Calculated properties

When KLiSb2Cl8 [P-1, #2] is calculated with r2SCAN+rVV10, the mean atomic volume is 28 Å³ per atom. When Tl6PbBr8 [R-3, #148] is calculated with r2SCAN+rVV10, the mean atomic volume is 35 Å³ per atom. When CH4Co2O7P2 [C2/c, #15] is calculated with r2SCAN+rVV10, the mean atomic volume is 10 Å³ per atom. As measured, it has a volume of 10.36 Å³/atom (293 K, diffraction). We ran DFT (r2SCAN) on La3PbC [Pm-3m] and found that its mean atomic volume is 29 Å³ per atom.